crystal & space group & system & theory & calculated minimum direct band gap [eV] & measured \\
\hline
cesium lead chloride & Pm$\bar{3}$m, no. 221 & lattice fixed to that of CsPbBr$_3$ & HSE06@PBE & 3.357 & - \\
HInO2 & Pmn21 & -3.6% biaxial strain in the (001) plane, other dimensions held & GGA-PBE & 2.148 & HInO2 (Pmn21): optical gap 3.7 eV (at an unstated temperature, by diffuse reflectance, on a powder) \\